Computed values

According to HSE06+D3, CuPt2S4 (P2/m) has a ΔE_f of -0.42 eV/atom.
At the hybrid DFT (HSE06) level, BaGe₂O₅ (Pbam, No. 55) shows a ΔE_f of -1.94 eV/atom.
At the DFT (r2SCAN) level, CdZn3S4 (I-42m) shows a ΔE_f of -0.93 eV/atom.
At the r2SCAN+rVV10 level, NaSbTe2 (R-3m) shows a ΔE_f of -0.53 eV/atom.
At the DFT (r2SCAN) level, MgKAsO₄ (R3̄, No. 148) shows a ΔE_f of -2.16 eV/atom.
At the r2SCAN+rVV10 level, Nb₄TaSb₂ (I4/mmm, No. 139) shows a ΔE_f of -0.14 eV/atom.
According to DFT (r2SCAN), Al₁₂CdMg₁₆ (I4̄3m, No. 217) has a ΔE_f of 0.00 eV/atom.
At the DFT (r2SCAN) level, TaHf₅C₆ (C2/m, No. 12) shows a ΔE_f of -1.05 eV/atom.
At the DFT (r2SCAN) level, PdNi₂Si₄ (R3̄m, No. 166) shows a ΔE_f of -0.42 eV/atom.
At the r2SCAN+rVV10 level, AgLi₃Ge (Cmcm, No. 63) shows a ΔE_f of -0.29 eV/atom.
At the DFT (r2SCAN) level, Zr2AlN (P63/mmc) shows a ΔE_f of -1.21 eV/atom.
According to DFT (r2SCAN), PbSnO4 (I-4) has a ΔE_f of -0.98 eV/atom.
At the r2SCAN+rVV10 level, As₂Te₂S (P2₁/c, No. 14) shows a ΔE_f of -0.06 eV/atom.
According to DFT (r2SCAN), Os₄ThB₄ (P4₂/n, No. 86) has a ΔE_f of -0.48 eV/atom.
According to DFT (r2SCAN), Ni₅Fe₃ (Cmmm, No. 65) has a ΔE_f of -0.10 eV/atom.
According to DFT (r2SCAN), Ta₂Ge (Pnma, No. 62) has a ΔE_f of -0.38 eV/atom.
According to DFT (r2SCAN), Mg2Cd3TeS4 (I-4m2) has a ΔE_f of -1.07 eV/atom.
At the r2SCAN+U level, TlRbTe (Pnma, No. 62) shows a ΔE_f of -0.82 eV/atom.
According to hybrid DFT (HSE06), KBrO₄ (Pnma, No. 62) has a ΔE_f of -0.33 eV/atom. Experiment gives it a formation enthalpy of -287.9 kJ/mol (298 K).
At the DFT (r2SCAN) level, HgCu₂O₄ (P1̄, No. 2) shows a ΔE_f of -0.48 eV/atom.
According to HSE06+D3, orthorhombic Ca₂Si (Pnma, No. 62) has a ΔE_f of -0.57 eV/atom. Experimentally, it has a formation enthalpy of -168 kJ/mol (powder, 298 K, Knudsen effusion mass spectrometry and microbalance).
At the DFT (r2SCAN) level, Ca5Ga3 (I4/mcm) shows a ΔE_f of -0.43 eV/atom.
According to r2SCAN+rVV10, Na13Cd2 (P-1) has a ΔE_f of 0.01 eV/atom.
At the DFT (r2SCAN) level, Ga₄HgAs₄S (R3m, No. 160) shows a ΔE_f of -0.42 eV/atom.
According to r2SCAN+rVV10, Ta₂TeSe₂ (P2₁/m, No. 11) has a ΔE_f of -0.73 eV/atom.
At the DFT (r2SCAN) level, Cd₄SrLi (P6̄m2, No. 187) shows a ΔE_f of -0.29 eV/atom.
At the DFT (r2SCAN) level, Cd₂MgTe₃ (Cc, No. 9) shows a ΔE_f of -0.73 eV/atom.
At the r2SCANh level, InAl2N3 (Cmc21) shows a ΔE_f of -1.06 eV/atom.
According to DFT (PBEsol), RbNi4As3 (P4/mmm) has a ΔE_f of -0.33 eV/atom.
At the hybrid DFT (HSE06) level, In₃AuO₆ (C2/m, No. 12) shows a ΔE_f of -1.21 eV/atom.
At the HSEsol level, hexagonal ZnTe (P6₃mc, No. 186) shows a ΔE_f of -0.58 eV/atom. When ZnTe (F-43m) is measured, the formation enthalpy is -28.1 kcal/mol, or -0.609 eV/atom (298 K).
According to r2SCAN+rVV10, Mg3ZnO4 (Pm-3m) has a ΔE_f of -2.69 eV/atom.